La2YAl3O9 in #123, (001)-plane biaxial strain: +0.75% / MACE-MPA-0 (machine-learned potential) / volume per atom 10.9 Å³ per atom
Cd2SeTe in #115 / WC / formation energy per atom -0.46 eV per atom
BaCaTi2O6 in Imm2 / rigid-ion Morse (force field) (remark: doubtful; without LO-TO splitting) / maximum zone-center phonon frequency (no LO-TO splitting) 847 cm-1
CuAl7 in #47 / PBEsol / volume per atom 15.5 Å³ per atom
KAlSTe in Pmm2 / PET-OMat-S (machine-learned potential) / volume per atom 32.9 Å³ per atom
Ca3AsI3 perovskite / GW (G₀W₀@PBE) / calculated direct band gap 2.451 eV
AlB5P6 in Amm2, at 1.5 GPa / GFN1-xTB (tight binding) / N(E) within ~0.4 eV of EF 0.100 states/eV per atom
cubic perovskite BaZrO3, at the lattice parameters of SrZrO3 / GW (G₀W₀@LDA) / calculated band gap Eg 4.89 eV; vs experimental value: unstrained BaZrO3 (perovskite, Pm-3m): band gap 5.0 eV (powder, optical spectroscopy)